Computed values

ScTi₅N₆ (C2/m) by r2SCAN -> V/N 9.7 Å3/atom
Na₅AgO₄ (C2/m) by r2SCAN -> V/N 14.6 Å3/atom
SrCa₂YAu₄ (R3̄m) by r2SCAN -> V/N 24.3 Å3/atom
K₃Rh₂Cl₉ (P6₃/mmc) by r2SCAN+rVV10 -> V/N 24.6 Å3/atom
Ca₅Bi₃H (P6₃/mcm) by r2SCAN+rVV10 -> V/N 27.6 Å3/atom
K4SnS4 (P42/nmc) by r2SCAN+rVV10 -> V/N 30.4 Å3/atom
RbNaTeCl₆ (P312) by r2SCAN+rVV10 -> V/N 32.0 Å3/atom
Tl₂ReI₂Br₄ (C2/m) by r2SCAN+rVV10 -> V/N 32.1 Å3/atom
La₂CuMnS₅ (Cmc2₁) by r2SCAN -> V/N 20.8 Å3/atom
C16H21NOTi (P-1) by r2SCAN+rVV10 -> V/N 8.7 Å3/atom
Ba7Mg2Au2 (Cmmm) by r2SCAN -> V/N 47.0 Å3/atom
TiPt₅As (P4/mmm) by r2SCAN -> V/N 15.9 Å3/atom
FePd₁₂Ag₃ (P4/mmm) by r2SCAN -> V/N 15.2 Å3/atom
CuZn₄ (I4/m) by r2SCAN -> V/N 13.3 Å3/atom
NbCuGaAl (Pmmm) by r2SCAN -> V/N 14.7 Å3/atom
ordered Sr₀.₁₈₇₅Ca₀.₈₁₂₅ (Amm2) by r2SCAN -> V/N 45.5 Å3/atom
Li₃Mg₂PuO₆ (C2/m) by r2SCAN+U -> V/N 10.2 Å3/atom
Ru₅Si₃ (Pbam) by r2SCAN -> V/N 12.9 Å3/atom
SrGdCuSe₂S (Cmcm) by r2SCAN -> V/N 23.6 Å3/atom
Na₄NiSeO₆ (C2) by r2SCAN+U -> V/N 10.7 Å3/atom
YRhGe₂ (Immm) by r2SCAN -> V/N 18.8 Å3/atom
FePd₄Pt₃ (Pmmn) by r2SCAN -> V/N 14.8 Å3/atom
NaGaP2Se6 (P-31c) by r2SCAN+rVV10 -> V/N 24.4 Å3/atom
Hg₃HfSe₂Cl₆ (P2₁/c) by r2SCAN+rVV10 -> V/N 26.8 Å3/atom [observed: volume = 27.10 Å³/atom (diffraction)]